Lattice constant c, by material and method

EuCd2P2 (P-3m1): calculated: PBE0 7.196 Å; DFT-PBEsol 6.919 Å; DFT (LDA) 6.83 Å | lab: 7.179 Å (powder X-ray diffraction)
calcite-type InBO3: calculated: DFT-r2SCAN 15.51 Å; DFT-PBEsol 15.45 Å; DFT-PBE 15.74 Å | lab: 15.45 Å (calcite type (NaNO3 structure), hexagonal cell)
tulameenite (FePt2Cu): calculated: DFT-PBEsol 3.544 Å; DFT-r2SCAN 7.165 Å | lab: 3.577 Å (X-ray diffraction)
Nd5Co19B6 (P6/mmm): calculated: DFT-PBE 16.54 Å | lab: 16.652 Å
SrCu4Sn2 (I4/mcm): calculated: DFT-r2SCAN 7.737 Å; DFT-PBEsol 7.728 Å | lab: 7.799 Å (single crystal, diffraction)
CaSiF6 (R-3): calculated: DFT-HSE06 13.69 Å; DFT-r2SCAN 13.74 Å | lab: 13.583 Å (laboratory powder X-ray diffraction)
SmZn5 (P6/mmm): calculated: DFT-PBEsol 4.192 Å | lab: 4.268 Å (diffraction)
K6Co2O5 (P42/mnm): calculated: PBE+U 11.99 Å | lab: 11.844 Å (293 K, diffraction)